Simulation summary

crystal, symmetry, system, functional, remark, result, expt.
BaMgO2, P4/nmm, at 16 GPa, DFT-PBEsol, without LO-TO splitting, highest phonon wavenumber at q = 0 (without LO–TO splitting) 664 cm-1, -
zinc-blende BeS, F-43m, -2% uniaxial strain along [001], M06-SX, -, calculated lowest direct band-gap energy E_dir 7.132 eV; total energy per atom referenced to zero strain 2.306 meV per atom; uniaxial normal stress (compression negative) -2.496 GPa, -
ilmenite-type CaSnO3, -, -, TM, -, volume 13.5 Å³ per atom, volume = 13.29 Å³/atom (diffraction)
ordered NbS0.75Se1.25, P3m1, +2.4% uniaxial strain along [1-100], r²SCAN+rVV10, -, calculated Eg 0.00 eV, -
Cd2HgZnTe4, P-4m2, -, AM05, doubtful: the gap is so narrow that the bands may be inverted, average electron effective mass 0.03 m0, -
Cs3KAu2AsP, Pm, +1% biaxial strain in the (001) plane, DFT (r2SCAN), -, wavenumber of the lowest-lying optical phonon at the Brillouin zone centre (negative if imaginary) 30.12 cm-1, -
B2 PdCu, Pm-3m, -, r²SCAN+rVV10, -, volume 13.0 Å³ per atom, volume = 13.34 Å³/atom (diffraction)
InGa3P2As2, R3m, -, HSEsol, -, calculated lowest direct band-gap energy E_dir 0.905 eV, -
Lu2TeS, R3m, -, r²SCAN+SOC, doubtful: it includes the strain energy of another functional's geometry, enthalpy of formation -1.73 eV/atom, -
Al5N4As, I-4m2, -, hybrid DFT (HSE06), -, mean density of states in a window of roughly ±0.2 eV centred on EF 0.087 states/eV per atom, -
Sr3Al, P4/mmm, -, PET-OMAD-S (machine-learned potential), -, volume 40.3 Å³ per atom, -
ordered Sc0.75Al0.25N, I4/mmm, +1% biaxial strain in the (001) plane, hybrid DFT (HSE06), -, a 4.473 Å; cell length c 8.670 Å; mass per unit volume 4.171 g/cm3; average nearest-neighbor distance ⟨dNN⟩ 2.139 Å; shortest Sc–neighbor distance in the first coordination shell 2.168 Å; maximum distance from Sc to its first-shell neighbors 2.266 Å, -
Ca2BiSbO6, R-3, at 2 GPa, DFT-PBEsol, without LO-TO splitting, highest phonon wavenumber at q = 0 (without LO–TO splitting) 663 cm-1, -
Rb2NaMgF6, Fm-3m, -, DFT-PBEsol, without LO-TO splitting, highest phonon wavenumber at q = 0 (without LO–TO splitting) 436 cm-1, -
AsScSeTe2, R-3m, -, optPBE-vdW, -, average electron effective mass 0.09 m0, -
CdZnSnSe4, I-4, +2% biaxial strain in the (001) plane, DFT (r2SCAN), doubtful, direction-averaged optical dielectric constant 6.944; direction-averaged n(0) 2.635, -